Simulation summary

formula & space group & lab value & theory & remark & result \\
\hline
CoS2 & Pa-3 & ordered moment 0.9 μB (pyrite, for Co, 2 K), saturation moment per atom 0.3 μB (cubic pyrite) & DFT (r2SCAN) & - & maximum atomic magnetic moment μ$_{max}$ 1.05 Bohr magnetons; net magnetization 0.28 T; magnitude of the spin polarisation of the Fermi-level density of states 100 %; energy change from FM to the most stable non-FM ordering 48 meV per magnetic atom \\
Ir$_{9}$Eu$_{2}$B$_{6}$ & P6/mmm & - & DFT (r2SCAN) & - & maximum atomic magnetic moment μ$_{max}$ 6.58 Bohr magnetons; net magnetization 0.64 T; magnitude of the spin polarisation of the Fermi-level density of states 71 %; energy change from FM to the most stable non-FM ordering 1 meV per magnetic atom \\
MnAuF6 & I4/mmm & - & r²SCAN+U & - & maximum atomic magnetic moment μ$_{max}$ 3.15 Bohr magnetons; net magnetization 0.00 T; energy change from FM to the most stable non-FM ordering -19 meV per magnetic atom \\
Mn$_{2}$NH$_{3}$S$_{2}$ & P2$_{1}$/m & - & r²SCAN+rVV10 & - & maximum atomic magnetic moment μ$_{max}$ 3.95 Bohr magnetons; net magnetization 0.00 T \\
RhBaSbF & P4/nmm & - & DFT (r2SCAN) & the magnetic order is undecided & maximum atomic magnetic moment μ$_{max}$ 0.28 Bohr magnetons; net magnetization 0.04 T; magnitude of the spin polarisation of the Fermi-level density of states 5 %; energy change from FM to the most stable non-FM ordering 0.0 meV per magnetic atom \\
LiFe$_{2}$P$_{2}$O$_{8}$ & Cm & - & r²SCAN+U & - & maximum atomic magnetic moment μ$_{max}$ 3.96 Bohr magnetons; net magnetization 0.00 T; energy change from FM to the most stable non-FM ordering -12 meV per magnetic atom \\
Co$_{2}$NiCa$_{4}$O$_{9}$ & P1 & - & DFT (r2SCAN) & - & maximum atomic magnetic moment μ$_{max}$ 2.74 Bohr magnetons; net magnetization 0.00 T; energy change from FM to the most stable non-FM ordering -6 meV per magnetic atom \\
CuMnSc & P4$_{1}$22 & - & DFT (r2SCAN) & - & maximum atomic magnetic moment μ$_{max}$ 3.53 Bohr magnetons; net magnetization 0.00 T; magnitude of the spin polarisation of the Fermi-level density of states 0.0 %; energy change from FM to the most stable non-FM ordering -169 meV per magnetic atom \\
Mn$_{2}$Sr$_{3}$Sb$_{2}$Te$_{2}$ & R-3m & - & DFT (r2SCAN) & - & maximum atomic magnetic moment μ$_{max}$ 4.29 Bohr magnetons; net magnetization 0.00 T; energy change from FM to the most stable non-FM ordering -198 meV per magnetic atom \\
FeCaO$_{2}$ & P-4m2 & - & r²SCAN+U+rVV10 & - & maximum atomic magnetic moment μ$_{max}$ 3.34 Bohr magnetons; net magnetization 0.00 T; energy change from FM to the most stable non-FM ordering -122.2 meV per magnetic atom \\
MnSr$_{2}$SbO$_{6}$ & C2/m & - & DFT (r2SCAN) & - & maximum atomic magnetic moment μ$_{max}$ 3.26 Bohr magnetons; net magnetization 0.37 T; energy change from FM to the most stable non-FM ordering 4 meV per magnetic atom \\
MnNaRb$_{2}$O$_{4}$ & P2$_{1}$/m & - & r²SCAN+U & the magnetic order is undecided & maximum atomic magnetic moment μ$_{max}$ 1.54 Bohr magnetons; net magnetization 0.17 T; energy change from FM to the most stable non-FM ordering 0.0 meV per magnetic atom \\
SnCrO$_{4}$ & I4$_{1}$md & - & r²SCAN+U & - & maximum atomic magnetic moment μ$_{max}$ 1.86 Bohr magnetons; net magnetization 0.36 T; energy change from FM to the most stable non-FM ordering 23 meV per magnetic atom \\
LiNbCl3 & R3c & - & DFT (r2SCAN) & - & maximum atomic magnetic moment μ$_{max}$ 1.80 Bohr magnetons; net magnetization 0.00 T; energy change from FM to the most stable non-FM ordering -17 meV per magnetic atom \\
BaMnBiSb & Imm2 & - & DFT (r2SCAN) & - & maximum atomic magnetic moment μ$_{max}$ 4.23 Bohr magnetons; net magnetization 0.00 T; magnitude of the spin polarisation of the Fermi-level density of states 0.0 %; energy change from FM to the most stable non-FM ordering -289 meV per magnetic atom \\
Ce$_{3}$Si & Pm-3m & - & DFT-PBE & - & maximum atomic magnetic moment μ$_{max}$ 0.62 Bohr magnetons; net magnetization 0.26 T; magnitude of the spin polarisation of the Fermi-level density of states 38 %; energy change from FM to the most stable non-FM ordering 6 meV per magnetic atom \\
Mn$_{4}$La$_{6}$P$_{4}$O$_{7}$ & Cm & - & DFT (r2SCAN) & - & maximum atomic magnetic moment μ$_{max}$ 3.71 Bohr magnetons; net magnetization 0.00 T; energy change from FM to the most stable non-FM ordering -522 meV per magnetic atom \\
Fe$_{4}$MnPbO$_{8}$ & P31m & - & r²SCAN+U & - & maximum atomic magnetic moment μ$_{max}$ 4.18 Bohr magnetons \\
VZrPb$_{2}$O$_{6}$ & I4mm & - & r²SCAN+U & - & maximum atomic magnetic moment μ$_{max}$ 0.73 Bohr magnetons; net magnetization 0.00 T; energy change from FM to the most stable non-FM ordering -6.3 meV per magnetic atom \\
SnNi$_{4}$Mn$_{4}$As$_{3}$ & P-43m & - & DFT (r2SCAN) & - & maximum atomic magnetic moment μ$_{max}$ 3.77 Bohr magnetons; net magnetization 0.98 T; magnitude of the spin polarisation of the Fermi-level density of states 53 %; energy change from FM to the most stable non-FM ordering 144 meV per magnetic atom \\
TiVF6 & Fm-3m & - & DFT (r2SCAN) & - & maximum atomic magnetic moment μ$_{max}$ 1.99 Bohr magnetons; net magnetization 0.00 T; energy change from FM to the most stable non-FM ordering -2 meV per magnetic atom \\
V$_{4}$SiB$_{4}$ & Immm & - & DFT (r2SCAN) & - & maximum atomic magnetic moment μ$_{max}$ 0.58 Bohr magnetons; net magnetization 0.22 T; magnitude of the spin polarisation of the Fermi-level density of states 26 %; energy change from FM to the most stable non-FM ordering 10 meV per magnetic atom \\
C15 Fe$_{2}$La & Fd-3m & - & DFT (r2SCAN) & - & maximum atomic magnetic moment μ$_{max}$ 2.67 Bohr magnetons; net magnetization 0.89 T; magnitude of the spin polarisation of the Fermi-level density of states 64 %; energy change from FM to the most stable non-FM ordering 42 meV per magnetic atom \\
FeCaN$_{2}$ & I-42d & - & DFT-PBE & - & maximum atomic magnetic moment μ$_{max}$ 1.43 Bohr magnetons; net magnetization 0.00 T; magnitude of the spin polarisation of the Fermi-level density of states 0.0 %; energy change from FM to the most stable non-FM ordering -28.4 meV per magnetic atom \\